HSE06@PBE run on rhombohedral Ga3PO7 (R3m, #160), biaxially strained by +2% in the (0001) plane finished: theoretical lowest direct bandgap = 4.629 eV
DFT-PBE run on rhombohedral ordered In0.5Al0.5Sb0.5As0.5 (R3m, #160) finished: density of states at the Fermi level = 0.032 states/eV per atom
WC run on trigonal ScGe2GaTe5 (P3m1, #156), at the lattice parameters of ScGe2SbTe5 finished: theoretical energy gap = 0.00 eV
HSE06@PBE run on c-ZrO2 finished: theoretical energy gap = 5.41 eV [experiment: band gap 5.8 eV (cubic fluorite, indirect)]
MACE-MPA-0 (machine-learned potential) run on monoclinic TiMoH (Cm, #8) finished: Hill shear modulus = 62.27 GPa, VRH Young's modulus = 168.1 GPa
PBE+U run on FeGaO2Br2, 2D form, at the lattice parameters of FeGaO2Cl2 finished: maximum site-projected spin moment = 4.084 Bohr magnetons
HSE06@PBE run on PbO (Pmn21) finished: theoretical energy gap = 2.66 eV [experiment: PbO (α, P4/nmm): band gap 1.96 eV (direct)]
PBE+U run on cubic Eu4IrCd (F-43m, #216) finished: ΔEf = -0.29 eV/atom
PET-OMAD-S (machine-learned potential) run on hexagonal Na3Sb (P63/mmc), -1.5% biaxial strain in the (0001) plane finished: volume per atom = 28.1 Å³/atom [experiment: unstrained Na3Sb (P63/mmc): volume 29.48 Å³/atom (diffraction)]
MACE-MPA-0 (machine-learned potential) run on rhombohedral Hf5CN4 (R-3m, #166) finished: bulk modulus K = 274 GPa
DFT (LDA) run on In3ScN4 (P3m1) finished: theoretical lowest direct bandgap = 0.548 eV
HSE06@PBE run on GeBi2Te4, 2D form finished: theoretical lowest direct bandgap = 1.516 eV
DFT-PBE run on monoclinic WTiV2O8 (C2/m, #12) finished: shortest bond length from V to its first coordination sphere = 1.957 Å, distance from vanadium to the furthest atom in its first coordination sphere = 2.011 Å
DFT-PBEsol run on FeS, 2D form finished: frequency of the lowest Γ-point optical mode (negative values denote imaginary frequencies) = 254.6 cm^-1
PBE+D3(BJ) run on orthorhombic S (Pbam, #55) finished: volume per atom = 20.0 Å³/atom [experiment: S (Fddd): volume 25.76 Å³/atom (298 K, diffraction)]
DFT-PBE run on orthorhombic Hf2CoNi3Si4 (C222, #21), biaxially strained by +1.5% in the (001) plane finished: distance from nickel to the furthest atom in its first coordination sphere = 2.286 Å, out-of-plane strain normal to (001) = -1.169 %
DFT-PBE run on tetragonal Dy2La5Ni2Bi (P4/mbm, #127) finished: volume per atom = 30.2 Å³/atom
DFT-PBEsol run on Cd2STe (R3m), +3% uniaxial strain along [1-100] finished: mean transverse strain ε_trans = -1.024 %
DFT-PBE run on orthorhombic Na2FeO4 (Cmcm, #63), ferromagnetic configuration finished: volume per atom = 14.2 Å³/atom
DFT (LDA) run on cubic SnSrTi2O6 (Fm-3m, #225) finished: Hill shear modulus = 110.7 GPa, VRH Young's modulus = 281.2 GPa, elastic tensor component C11 = 363.3 GPa, elastic tensor component C12 = 123.4 GPa, elastic tensor component C44 = 105.0 GPa
SevenNet-0 (machine-learned potential) run on trigonal ordered Sn0.375Ge0.375Si0.25 (P3m1, #156) finished: elastic tensor component C44 = 12.26 GPa
DFT-PBE run on trigonal K3Cl2Br (P3m1, #156) finished: theoretical energy gap = 4.38 eV
SevenNet-0 (machine-learned potential) run on monoclinic Cu2PbO2 (C2/c, #15), biaxially strained by -2.25% in the (010) plane finished: elastic strain energy = 4.108 meV atom⁻¹, mean in-plane stress (negative in compression) = -1.926 GPa
DFT-r2SCAN run on monoclinic Si3C (P21/m, #11) finished: ΔEf = 0.66 eV/atom